Simulation summary

crystal  space group  case  expt.  functional  remark  result
triclinic CuCsS₆  P1̄, no. 2  geometry optimized at the r²SCAN+rVV10 level  band gap = 2.2 eV  r2SCAN+rVV10 with independent particles and HSE06's gap, where absorption reaches 1 per μm  by direct transitions alone, 0.23 eV above the indirect gap  calculated optical band gap 2.09 eV
scheelite-type PWO  I4₁/a, no. 88  -  volume = 14.81 Å³/atom (290 K, diffraction)  r2SCAN+D4  -  mean atomic volume 15.0 Å3/atom
cubic NiSc  Pm3̄m, no. 221  -  volume = 15.94 Å³/atom (diffraction)  r2SCAN  -  mean atomic volume 15.6 Å3/atom
cubic ferroferric oxide  -  -  ordered moment = 3.82 μB (single crystal, for Fe, 298 K, A (tetrahedral) site, 1.2% Ti, room temperature uncertain)  vdW-DF-cx  -  spin contribution to the Fe magnetic moment 3.35 μ_B
orthorhombic Cs₂Sb  Pnma, no. 62  -  a = 15.985, b = 6.319, c = 10.995 Å (diffraction, on the paper's own axes)  rev-vdW-DF2  -  lattice parameter a 16.110 angstrom; unit cell dimension b 6.341 angstrom; lattice parameter c 11.131 angstrom
hexagonal Ti₂CS  P6₃/mmc, no. 194  -  volume = 12.49 Å³/atom (diffraction)  PBE  -  mean atomic volume 12.5 Å3/atom
clinopyroxene CrLiGe₂O₆  P2₁/c, no. 14  -  -  BLYP  -  calculated smallest direct band-gap energy Eg,dir 1.88 eV
cubic hafnium(IV) nitride  -  -  -  LDA  -  modulus of elasticity in shear (isotropic) 161 GPa; isotropic Young's modulus 405 GPa; polycrystalline Poisson's ratio ν 0.255; C11 501 GPa; C12 164 GPa; C13 164 GPa
rhombohedral TbRbSe₂  R3̄m, no. 166  geometry optimized at the r²SCAN+rVV10 level  -  HLE17  4f levels left out  calculated band-gap energy 2.50 eV
B1 sodium bromide  -  -  band gap = 7.5 eV (rock-salt, approximate)  r2SCAN+D3  -  calculated band-gap energy 5.09 eV
monoclinic germanium phosphide  -  -  band gap = 0.9 eV  HSE06  it relaxed far from the starting structure  calculated band-gap energy 1.88 eV
wurtzite silver(I) iodide  -  -  band gap = 2.8 eV (wurtzite, 300 K)  r2SCAN0  -  calculated band-gap energy 3.49 eV
indium(III) arsenide  -  geometry optimized at the r²SCAN+rVV10 level  band gap = 0.36 eV (300 K)  DD-r2SCANH  -  calculated smallest direct band-gap energy Eg,dir 0.44 eV
triclinic K₂Mn(SO₄)₂·2H₂O  P1̄, no. 2  -  volume = 11.94 Å³/atom (diffraction)  LAK  -  mean atomic volume 11.7 Å3/atom
α-InCl  P213  -  formation enthalpy = -186 kJ/mol (298 K)  rev-vdW-DF2  -  ΔHf -0.97 eV per atom
B2 PdAl  Pm-3m  -  PdAl (phase not stated): formation enthalpy = -39 kcal/mol (298 K)  optB86b-vdW  -  ΔHf -0.87 eV per atom
Pd3Si  Pnma  -  -  BEEF-vdW  -  mean atomic volume 15.2 Å3/atom
hexagonal CuLa₃GeSe₇  P6₃, no. 173  -  -  RPBE  -  ΔHf -1.35 eV per atom
marcasite-type osmium diantimonide  -  -  volume = 20.95 Å³/atom (diffraction)  PBE0  -  mean atomic volume 21.2 Å3/atom
Pb2VO2(SeO3)2Cl  P21  -  a = 8.333, b = 5.317, c = 10.71 Å (single crystal, 293 K, single-crystal X-ray diffraction, on the paper's own axes)  optB86b-vdW  -  lattice parameter a 8.330 angstrom; unit cell dimension b 5.314 angstrom; lattice parameter c 10.666 angstrom; lattice angle β 111.41 °
rhombohedral triniobium octabromide  R3̄m, no. 166  -  -  LDA  -  magnetization M 0.00 μB/atom
C15 ZrFe2  Fd-3m  -  volume = 14.83 Å³/atom (diffraction)  revTPSS  -  mean atomic volume 14.0 Å3/atom
monoclinic cobalt diphosphide  P2₁/c, no. 14  -  a = 5.55, b = 5.54, c = 5.61 Å (powder, on the paper's own axes)  PBEsol  -  lattice parameter a 5.475 angstrom; unit cell dimension b 5.484 angstrom; lattice parameter c 5.555 angstrom; lattice angle β 114.55 °
pyrite-type manganese ditelluride  -  -  -  vdW-DF2  in its own antiferromagnetic order  magnetization M 0.00 μB/atom